First-principles data

GdScO3 in P3m1 (3 + 3 superlattice) was studied in B3LYP+D3(BJ)-ATM (remark: doubtful: the k-points may have missed a band edge, or a crossing of bands), where its calculated band gap equals 5.45 eV. Within revTPSS, Fe2Ni2Co in P4/m (m/n superlattice, m = 1, n = 1) (remark: doubtful: the average over energy may be far from the value at the Fermi level itself, and can even change the other way) is found to have a density of states within about 0.4 eV of the Fermi level of 0.790 states/eV per atom and a spin polarisation near the Fermi level of -47.07 %. Within BLYP+D3, a nanosheet of Al2SeS (untwisted bilayer, Se facing a hollow of the other layer) (remark: doubtful) is found to have an ionization energy of 5.40 eV. Within rev-vdW-DF2, a nanosheet of GeSb2S4 (2L, parallel orientation, S eclipsing S) is found to have a calculated band gap of 0.00 eV. A nanosheet of MnBi2Te4 (2L, parallel orientation, Te eclipsing Te) was studied in PBE+rVV10L+U, where its net magnetic moment equals 0.71 μB/atom. Ti2WMoSi4 in Pmm2 was studied in DFT-PBE (remark: doubtful: it includes the strain energy of another functional's geometry), where its formation energy equals -0.33 eV/atom. When AlAs (F-43m) is measured, the formation enthalpy is -120 kJ/mol, or -0.61 eV/atom (298 K, thermochemical tables). zinc-blende AlAs in F-43m was studied in DFT-PBEsol, where its formation energy equals -0.42 eV/atom. InGaAl2P4 in P-4m2 (1 + 1 superlattice) was studied in DFT-PBE, where its volume equals 22.1 Å³/atom. InAlPAs in Pm was studied in DFT (LDA), where its volume equals 23.8 Å³/atom. Within DFT-r2SCAN, a sheet of MoSeTe (remark: doubtful) is found to have an ionization energy of 5.68 eV. Within DFT-PBEsol, CoNiAgCuSn4 in Pm (2 + 2 superlattice) is found to have a mean distance from Ni to its 8 nearest neighbours of 2.604 Å and a mean distance from Co to its 8 nearest neighbours of 2.584 Å. rock-salt CsCl was studied in LDA+SOC (remark: doubtful), where its hole mass (harmonic mean over directions) equals 1.649 m_e. Within MACE-MPA-0+D3(BJ) (machine-learned potential), In2AlGaO6 in P-3m1 (2 + 2 superlattice) is found to have a volume of 11.4 Å³/atom. Within DFT (LDA), 3R-MoSSe in R3m is found to have a formation energy of -0.92 eV/atom. InAlPSb in P3m1 was studied in DFT-PBEsol (remark: doubtful: the gap is so narrow that the bands may be crossed or inverted), where its calculated band gap equals 0.04 eV. As measured, Cd2ZnSe3 (alloy, P63mc) has a band gap of 1.99 eV (295 K, photoluminescence). Within rSCAN, Cd2ZnSe3 in P3m1 is found to have a calculated band gap of 1.12 eV. WTeO6 in R32 (2 + 2 superlattice) was studied in DFT-PBEsol, where its calculated band gap equals 1.74 eV. Al2AsP in Pmmm (m/n superlattice, m = 3, n = 3) was studied in PET-OMAD-S (machine-learned potential), where its shear modulus (Hill average) equals 42.35 GPa, its Young's modulus (Hill average) equals 110.4 GPa, its Poisson's ratio (Hill average) equals 0.303, its longitudinal speed of sound in a polycrystal equals 6.196 km/s, its transverse speed of sound in a polycrystal equals 3.291 km/s and its elastic Debye temperature equals 426.0 K. A nanosheet of Sb2Se3 (bilayer, 180° twist, Se on top of Se) was studied in PBE+D3(BJ), where its electron affinity equals 4.82 eV. Ti4Si2PbGe in Pmmm (m/n superlattice, m = 1, n = 1) was studied in DFT-PBE (remark: doubtful: the cell's symmetry or starting geometry may have kept it from a lower structure), where its mean distance from Pb to its 12 nearest neighbours equals 2.970 Å. A nanosheet of PbBi2Te4 was studied in r2SCAN+rVV10, where its calculated smallest direct gap equals 1.502 eV. Within EAM (force field), AgAu in P4/nmm (4 + 4 superlattice) is found to have a volume of 17.0 Å³/atom. In experiments on TiFeSn (F-43m), the volume is 21.14 Å³/atom (diffraction). Within PET-OMat-S (machine-learned potential), TiFeSn in F-43m is found to have a volume of 18.1 Å³/atom. Within DFT (LDA), NiAs-type NiBi in P6_3/mmc is found to have a density of states within about 0.4 eV of the Fermi level of 0.646 states/eV per atom. La2AlGaO6 in P4/mmm (m/n superlattice, m = 1, n = 1) was studied in DFT-PBEsol, where its static dielectric constant equals 62.2. Within DFT (LDA), Ni4GaGeAl2 in P4/mmm (1 + 1 superlattice) is found to have a density of states within about 0.4 eV of the Fermi level of 0.390 states/eV per atom. Within RPBE, BeFeNiSi in F-43m is found to have a density of states within about 0.4 eV of the Fermi level of 0.451 states/eV per atom. Within PBEsol+D3(BJ), a nanosheet of GeSSe (two monolayers stacked with a 180° twist, selenium above sulfur) (remark: doubtful) is found to have a work function of 5.97 eV. Within DFT-PBEsol, TiWCo4 in F-43m (remark: doubtful: it includes the strain energy of another functional's geometry) is found to have a formation energy of -0.14 eV/atom. Within DFT-PBEsol, Mg2ZnCdTe4 in P-4m2 (m/n superlattice, m = 2, n = 2) is found to have a mean electron effective mass of 0.12 m_e. A nanosheet of PbHgTe2 (parallel-stacked bilayer, Te on top of Hg) was studied in r2SCAN+D3(BJ) (remark: doubtful), where its ionization energy equals 5.36 eV. Within BLYP, LaYAl2O6 in R32 (m/n superlattice, m = 1, n = 1) is found to have a volume of 11.3 Å³/atom.